Task: estimate the r2SCAN meta-GGA result for WBi$_{4}$O$_{8}$Te (space group P$\bar{4}$2m).
Answer: volume 17.4 Å³/atom

Q: What does HSE06 hybrid DFT give for As2Te3 (space group Pnn2)?
A: The calculated least direct gap is 1.18 eV.
In experiments on As2Te3 (monoclinic, C2/m), the band gap is 1.0 eV (0 K).

Task: estimate the r²SCAN+rVV10 result for InAg (space group Pm$\bar{3}$m).
Answer: plasma frequency along a 9.11 eV, plasma frequency along b 9.11 eV, plasma frequency along c 9.11 eV and highest plasma frequency of any direction 9.11 eV

Q: What does Boltzmann transport at a constant relaxation time (r²SCAN's bands fitted to HSE06's, with spin-orbit coupling) give for AgP$_{2}$ (space group P2$_{1}$/c) (temperature: 600, bands: hse06, doping: 21)?
A: The Seebeck coefficient with 10²¹ holes per cm³ at 600 K from the bands alone is 73 μV/K, the conductivity mass with 10²¹ holes per cm³ at 600 K is 0.63 mₑ, the complexity factor with 10²¹ holes per cm³ at 600 K is 2.8, the peak power factor with holes at 600 K for 10 fs is 23.8 μW/(cm K²), the peak power factor with holes at 600 K for 10 fs along the best axis is 27.9 μW/(cm K²) and the ratio of the best axis's peak power factor with holes at 600 K to the worst axis's at that doping is 1.5.

Task: estimate the GGA-PBEsol result for Nd$_{2}$O$_{6}$S (space group C2/c).
Answer: energy to lift an f electron into the empty bands, in the Hubbard-I limit 6.9 eV

Task: estimate the AMSET without the carriers' screening of phonons (r²SCAN's bands fitted to HSE06's, with spin-orbit coupling) result for Cu$_{2}$BaSiTe$_{4}$ (space group P3$_{1}$21) (temperature: 600, bands: hse06, carriers: electrons, doping: 19).
Answer: mobility of electrons at 600 K by AMSET 26 cm²/(V s), mobility of electrons at 600 K by AMSET along the second-best axis 29 cm²/(V s), share of polar phonons in the pure crystal's scattering of electrons at 600 K 98 %, rate at which polar phonons scatter electrons in the pure crystal at 600 K 86.2 per ps, mobility with 10¹⁹ electrons per cm³ at 600 K by AMSET 22 cm²/(V s) and conductivity with 10¹⁹ electrons per cm³ at 600 K by AMSET 35 S/cm

Task: estimate the r²SCAN+U+rVV10 result for R-phase FeBiO$_{3}$.
Answer: volume 12.3 Å³/atom
In experiments on it, the volume is 12.48 Å³/atom (diffraction).

Q: What does G0W0 from r²SCAN (with r²SCAN's spin-orbit coupling added) give for HfGe$_{2}$O$_{6}$ (space group P4$_{2}$/mnm)?
A: The calculated least direct gap by G0W0 with spin-orbit coupling is 5.03 eV and the calculated excess of the least direct gap over the band gap by G0W0 with spin-orbit coupling is 0.00 eV.

Q: What does r²SCAN+rVV10 give for Sn$_{4}$MgTe$_{5}$ (310) (space group I4/m)?
A: The surface energy is 0.32 J/m2.

Task: estimate the r2SCAN meta-GGA result for Fe$_{2}$BaAs$_{2}$ (space group I4/mmm).
Answer: formation energy -0.68 eV/atom

Task: estimate the r²SCAN+rVV10 result for GaCoTaLi (space group F$\bar{4}$3m) (remark: with spin-orbit coupling).
Answer: energy above competing phases 51 meV/atom

Q: What does a learned potential, on a structure that the potential relaxed and DFT didn't give for W$_{3}$Nb$_{3}$Rb$_{2}$O$_{14}$F$_{4}$ (space group Pmm2)?
A: The volume by a learned potential, on a structure that it relaxed and DFT didn't is 14.47 Å³ per atom, the formation energy by a learned potential, on a structure that it relaxed and DFT didn't is -2.618 eV per atom and the energy above rivals by a learned potential, on a structure that it relaxed and DFT didn't is 51 meV per atom.

Q: What does r2SCAN meta-GGA give for Ca$_{2}$P (space group R$\bar{3}$m)?
A: The shear modulus is 13 GPa and the Young's modulus is 33 GPa.

Task: estimate the r²SCAN+rVV10 result for BP (space group R3m) (temperature: 300).
Answer: lattice thermal conductivity in its best direction at 300 K by the Boltzmann equation in r2SCAN 417.14 W/(m K), mean lattice thermal conductivity with one isotope of each element at 300 K by the Boltzmann equation in r2SCAN 418.76 W/(m K), share of the heat-carrying phonons' scattering that is by four-phonon collisions at 300 K by the Boltzmann equation in r2SCAN 1.8 %, free path beyond which half of the heat is carried at 300 K by the Boltzmann equation in r2SCAN 696.4 nm, lattice thermal conductivity along a at 300 K by the Boltzmann equation in r2SCAN 417.14 W/(m K) and lattice thermal conductivity along b at 300 K by the Boltzmann equation in r2SCAN 417.14 W/(m K)
Measurements on BP (cubic, F-43m) find a thermal conductivity of 500 W/(m K) (298 K).

Task: estimate the r2SCAN meta-GGA result for Y$_{13}$Li$_{3}$O$_{10}$N$_{6}$ (space group P4/mmm).
Answer: net magnetic moment 0.00 μB/atom

Task: estimate the r2SCAN meta-GGA result for Ca3AgSn3 (space group C2/m).
Answer: net magnetic moment 0.00 μB/atom